Simulation summary

formula	space group	system	functional	net magnetization [μB per atom]	experimental value
MnFe2Ge	P4/mmm, tetragonal	-	AM05	1.55	MnFe2Ge (alloy, P63/mmc): saturation moment per atom = 1.275 μB (10 K, SQUID magnetometry up to 5 T)
CuNi	P-3m1, trigonal	m/n superlattice, m = 4, n = 4	SOGGA	0.26	-